| Compound | Symmetry | Case | Theory | Remark | Result | experiment |
|---|---|---|---|---|---|---|
| PdCoCaGe2 | I-4m2, #119 | neutral missing Pd atom, 25-atom cell | optPBE-vdW | - | density of electronic states g(E) within roughly 0.4 eV on either side of the Fermi level 0.627 states/eV per atom; spin polarization around the Fermi energy -1.24 %; total spin magnetic moment of the cell 2.55 μB; largest on-site spin moment 0.817 μB | - |
| Sr2ZrSnO6 | C2/m | - | HSE06 | - | calculated largest spacing between adjacent energy levels near the Fermi level 5.766 eV; calculated gap between the highest occupied and lowest unoccupied levels 5.766 eV | - |
| Ta2Co3Au2 | R-3m | (0001) surface, 13.3 Å film | EAM (force field) | - | surface energy σ 0.70 J/m² | - |
| GaV8C4 | P-1, #2 | neutral missing vanadium atom (site 1 of 4), 26-atom cell, from the pure elements | r2SCAN+SOC | doubtful: it includes the strain energy of another functional's geometry | defect formation enthalpy ΔH_f 3.66 eV | - |
| Ag6NbSbSe6Te2 | R3m | - | MACE-MPA-0 (machine-learned potential) | - | average volume per atom 33.9 Å³/atom | - |
| Al8Co7Ti | Cmmm, #65 | middle pair | r2SCAN+rVV10 | doubtful | density of electronic states g(E) within roughly 0.4 eV on either side of the Fermi level 0.373 states/eV per atom; spin polarization around the Fermi energy 33.85 %; total spin magnetic moment of the cell 5.616 μB; largest on-site spin moment 0.968 μB | - |
| LaZnSn | P63/mmc | Hf substituting for La (site 1 of 2), 1 in 12 | r2SCAN+SOC | - | energy of substitution 2.77 eV | - |
| Pt3CoCa2Si4 | P-4m2, #115 | neutral antisite Co on the Si sublattice (site 2 of 3), 30-atom cell | LDA | doubtful | total spin magnetic moment of the cell 2.816 μB | - |
| Zn4AgCa | F-43m, #216 | neutral missing Zn atom, 24-atom cell | HSE06 | doubtful | density of electronic states g(E) within roughly 0.4 eV on either side of the Fermi level 0.297 states/eV per atom | - |
| Na2LiRhH6 | Fm-3m | Mg substituting for Li, 1 in 4 | DD-r2SCANH | - | calculated largest spacing between adjacent energy levels near the Fermi level 2.622 eV; calculated gap between the highest occupied and lowest unoccupied levels 0.000 eV | - |
| Al7As4Sb3 | Imm2, #44 | neutral H interstitial defect, 70-atom cell | PBEsol | - | maximum atomic displacement in the host lattice 0.403 Å | - |
| Al3Ru8Ti5 | P2/m, #10 | Cd substituting for Al (site 2 of 2), 1 in 6 | r2SCAN+SOC | - | density of electronic states g(E) within roughly 0.4 eV on either side of the Fermi level 0.452 states/eV per atom | - |
| NbLi2F6 | P-31m, #162 | (10-11) slab, 12.5 Å film | r2SCAN | - | workfunction 3.94 eV | - |
| CoPtPdNi | I-4m2 | (100) surface, 5.6 Å film | PBEsol+SOC | - | surface energy σ 2.34 J/m² | - |
| Zr4Cu4AlGa3 | P-43m | - | rMS-RPBEl | doubtful: it includes the strain energy of another functional's geometry | formation energy from the elements -0.40 eV per atom | - |
| Al5Ag3 | P4mm, #99 | neutral antisite Al on the Ag sublattice (site 2 of 3), 32-atom cell | HISS | - | density of electronic states g(E) within roughly 0.4 eV on either side of the Fermi level 0.271 states/eV per atom | - |
| CoZr2 | I4/mcm, #140 | - | PBEsol | - | formation energy from the elements -0.29 eV per atom | formation enthalpy = -0.274 eV per atom (by direct synthesis calorimetry) |
| B4 MgSe | - | Ga substituting for Mg, 1 in 24 | r2SCAN | - | total spin magnetic moment of the cell 1 μB; largest on-site spin moment 0.269 μB | - |
| In3GaP2As2 | Fmm2 | neutral Ga interstitial, 32-atom cell, from the pure elements | optB88-vdW | doubtful: it includes the strain energy of another functional's geometry | defect formation enthalpy ΔH_f 2.67 eV | - |
| Mg2Rh2Si | P4/mbm | (100) surface, 6.1 Å film | r2SCAN+SOC | - | density of electronic states g(E) within roughly 0.2 eV on either side of the Fermi level 0.620 states/eV per atom | - |
| Sn4AuRb3 | Pmmn, #59 | Ni substituting for Au, 1 in 4 | DSH | doubtful | calculated largest spacing between adjacent energy levels near the Fermi level 0.793 eV; calculated gap between the highest occupied and lowest unoccupied levels 0.793 eV | - |
| SrAu4Sn | F-43m | Ba substituting for Sr, 1 in 4 | r2SCAN | - | energy of substitution 0.25 eV | - |
| Ir2Sc4Si | R-3m, #166 | (10-11) slab, 15.4 Å film | r2SCAN | - | workfunction 2.99 eV | - |
| SrPd4Al8 | C2/m | neutral Al vacancy (10-fold site), 26-atom cell | HSE06 | - | density of electronic states g(E) within roughly 0.4 eV on either side of the Fermi level 0.293 states/eV per atom | - |
| Cd4S3Se | C2/m | (010) surface, 9.6 Å film | BEEF-vdW | - | workfunction 5.22 eV | - |
| Pd8BaP2 | C2/m, #12 | - | PBEsol | - | lowest Γ-point phonon frequency excluding acoustic modes (imaginary reported as negative) 70.24 cm-1 | - |
| ZnRh2Ta | I4/mmm, #139 | (100) slab, 10.2 Å film | PBEsol | - | surface energy σ 2.64 J/m² | - |
| InAl2YN4 | C2/m, #12 | - | PBEsol | - | G_Hill 121.6 GPa; modulus of elasticity (Hill average) 304.0 GPa; highest Γ-point phonon frequency of the simulation cell 637.3 cm-1; Poisson's ratio (Voigt–Reuss–Hill average) 0.250; longitudinal sound velocity v_l (polycrystalline) 7.793 km s⁻¹; aggregate shear-wave velocity V_S 4.498 km s⁻¹ | - |
| CuTiZr | P4/nmm, #129 | - | MACE-MPA-0 (machine-learned potential) | - | G_Hill 37.99 GPa; modulus of elasticity (Hill average) 101.4 GPa; second-order elastic constant C11 142.1 GPa; second-order elastic constant C12 65.51 GPa; second-order elastic constant C13 91.38 GPa; second-order elastic constant C33 139.0 GPa | - |
| InNi5V | P4/mmm, #123 | neutral antisite vanadium on the Ni sublattice (10-fold site), 28-atom cell, from the pure elements | PET-OMat-S (machine-learned potential) | - | defect formation enthalpy ΔH_f 0.93 eV | - |
| GaInAsSb | Cm, #8 | neutral antisite In on the Ga sublattice (site 1 of 3), 36-atom cell | PBE0 | doubtful | calculated largest spacing between adjacent energy levels near the Fermi level 0.519 eV; calculated gap between the highest occupied and lowest unoccupied levels 0.519 eV | - |
| ReCl2Br2 | Immm | neutral Cl-on-Br antisite (site 1 of 2), 30-atom cell | HISS | - | calculated largest spacing between adjacent energy levels near the Fermi level 2.815 eV; calculated gap between the highest occupied and lowest unoccupied levels 2.815 eV; total spin magnetic moment of the cell 0.000 μB; largest on-site spin moment 1.589 μB | - |